First-principles data

r²SCAN run on AlLuIn₂S₆ (space group R3) finished: crystallographic density Dx = 4.866 g/cm³, mean nearest-neighbor separation = 2.481 Å, unit cell dimension a = 6.483 Å, unit cell dimension c = 17.55 Å, mean bond length between the In site and its 6 nearest neighbours = 2.650 Å
HSE run on trigonal barium disilicide finished: V/N = 25.4 A^3/atom; vs expt.: volume = 25.20 Å³/atom (diffraction)
DFT-LDA run on MgAgP (space group P4/nmm) (remark: doubtful: it includes the strain energy of another functional's geometry) finished: E_f = -0.30 eV per atom
PET-MAD-S 1.6 (machine-learned potential) run on ZnIrNb (space group P-6m2) (remark: without LO-TO splitting) finished: highest phonon wavenumber at q = 0 (without LO–TO splitting) = 244 cm⁻¹
MS1 run on ZnAuPdLa (space group R3m), in the LaPdCuZn lattice finished: mean density of states in a window of roughly ±0.2 eV centred on EF = 0.463 states/eV per atom, mean magnitude of the group velocity on the Fermi surface = 5.895 10⁵ m/s
r²SCAN run on NbCaNO₂ (space group P4mm) (remark: doubtful) finished: harmonic mean of the directional hole effective masses = 1.114 m₀
PBEsol+DMFT run on ordered Ta₀.₅Nb₀.₅W (space group Fm-3m) finished: max. long-lived d moment (PM state) = 0.000 μ_B, largest instantaneous d-electron local moment = 1.700 μ_B, QP mass enhancement = 1.016
PBEsol+DMFT run on Mn4Al3Si (space group P4/mmm), +0.75% biaxial strain in the (001) plane finished: max. long-lived d moment (PM state) = 2.051 μ_B, largest instantaneous d-electron local moment = 2.618 μ_B